Simulation summary

Q: What does r2SCAN give for MgScSbO5 in Cmc21?
A: The theoretical density is 4.42 g/cm³, the formation energy ΔEcp relative to the most competing phases is 37 meV per atom and the atomisation energy per atom is 5.46 eV atom⁻¹.

Task: estimate the r2SCAN+rVV10 result for a (0001)-oriented surface of iron diselenide (FeSe2) in P-3m1, #164.
Answer: surface formation energy 0.25 J m-2

Q: What does r2SCAN give for RhCoGe in Pnma, #62 (without spin polarization)?
A: The theoretical density is 10.31 g/cm³, the atomisation energy per atom is 4.83 eV atom⁻¹ and the electronic density of states at the Fermi level N(EF) is 1.012 per eV per atom.

Task: estimate the PBEsol result for Sr7LaGe2V6O24 in R-3m, #166.
Answer: formation enthalpy -2.74 eV atom⁻¹

Q: What does r2SCAN give for Mn3HfN in Pm-3m, #221?
A: The formation enthalpy is -0.32 eV atom⁻¹.

Q: What does r2SCAN+U give for lanthanum cobalt oxide (LaCoO3) in P-1, #2?
A: The formation enthalpy is -2.55 eV atom⁻¹.
When LaCoO3 (R-3c) is measured, the formation enthalpy is -1232 kJ/mol (powder, 298.15 K, acid solution calorimetry).

Task: estimate the r2SCAN result for Fe4NaN4(10-10) in P-3m1, #164.
Answer: WF 3.68 eV

Q: What does r2SCAN give for the (201) surface of CrCoSi in Pnma?
A: The surface formation energy is 2.50 J m-2.

Q: What does r2SCAN+rVV10 give for CoZn3Te5 in P21, #4 (remark: the magnetic order is undecided)?
A: The magnetic moment per atom is 0.11 μB/atom.

Q: What does r2SCAN give for CaSnC2O6 in P21/c, #14?
A: The formation energy ΔEcp relative to the most competing phases is 85 meV per atom.

Q: What does r2SCAN+rVV10 give for HfMnCu2S4 in C2/c, #15?
A: The theoretical density is 5.68 g/cm³ and the atomisation energy per atom is 4.87 eV atom⁻¹.

Task: estimate the r2SCAN+rVV10 result for GaZn2SbN4 in I-4, #82.
Answer: theoretical density 6.36 g/cm³, formation energy ΔEcp relative to the most competing phases 4 meV per atom and atomisation energy per atom 3.76 eV atom⁻¹